Computed values

At the HSE06 level, L12 Fe₃Ga (-2% biaxial strain in the (001) plane) shows a net magnetic moment of 2.11 μB/atom.
According to optB86b-vdW, NiGa₂S₄ [No. 12] has a net magnetic moment of 0.00 μB/atom.
Experiment gives Ni0.75Pd0.25 (alloy, Fm-3m) a saturation moment per atom of 0.59 μB. According to PBEsol, L12 Ni3Pd [Pm-3m] has a net magnetic moment of 0.61 μB/atom.
At the r2SCAN level, FePdCu2 [P4mm] (+2% uniaxial strain along [100], other dimensions held) shows a net magnetic moment of 0.84 μB/atom.
At the r2SCAN+SOC level, LuCoPO [No. 129] shows a net magnetic moment of 0.13 μB/atom.
At the WC level, Sc₂Mn₃Ir [No. 166] (remark: doubtful) shows a net magnetic moment of 0.12 μB/atom.
According to SCAN+rVV10, MnCuSe2 [P-4m2] has a net magnetic moment of 1.00 μB/atom.
According to HSE12s, NaNiO₂ [No. 14] (+1.5% shear strain between [100] and [010]) has a net magnetic moment of 0.25 μB/atom.
According to PBEsol+SOC, TiVMoSnS8 [P2/m] has a net magnetic moment of 0.10 μB/atom.
At the LDA level, orthorhombic CuGeO3 [Pmma] (+1% biaxial strain in the (001) plane) (remark: not the ground state) shows a net magnetic moment of 0.00 μB/atom.
According to LDA, Cs₂MoF₅ [No. 123] (-1.5% biaxial strain in the (001) plane) (remark: not the ground state) has a net magnetic moment of 0.38 μB/atom.
At the LDA level, Fe7Ni [Im-3m] shows a net magnetic moment of 1.91 μB/atom.
At the PBEsol level, NbRu₃Co₂ [No. 187] shows a net magnetic moment of 0.37 μB/atom.
At the r2SCAN+SOC level, L10 MnAl (+1% uniaxial strain along [100], other dimensions held) shows a net magnetic moment of 1.36 μB/atom.
According to rVV10, CuSiO₃ [No. 51] (+3% uniaxial strain along [010]) (remark: not the ground state) has a net magnetic moment of 0.20 μB/atom.
According to revTPSS, Co₃Ni [No. 221] (at 4.5 GPa) has a net magnetic moment of 1.41 μB/atom.